## Ti2Nb7MoTe16 (P-6m2)
DFT-r2SCAN results
volume: 26 Å³/atom

## Ti$_{5}$Si$_{2}$O (C2/c)
DFT-r2SCAN results
volume: 14 Å³/atom

## Sc$_{3}$GaN$_{4}$ (P2/m)
DFT-r2SCAN results
volume: 11 Å³/atom

## ScFe (Fd-3m)
DFT-r2SCAN results
volume: 17 Å³/atom

## Ag$_{2}$Se (P4/nmm)
r²SCAN+rVV10 results
volume: 20 Å³/atom
experiment: Ag2Se (P212121): volume = 19.86 Å³/atom (290 K, diffraction)

## Be$_{2}$TeSe (I-42d)
DFT-r2SCAN results
volume: 20 Å³/atom

## ZnMoN2 (P63/mmc)
DFT-r2SCAN results
volume: 10 Å³/atom

## Co$_{6}$Ga$_{5}$Ge (Cmmm)
DFT-r2SCAN results
volume: 12 Å³/atom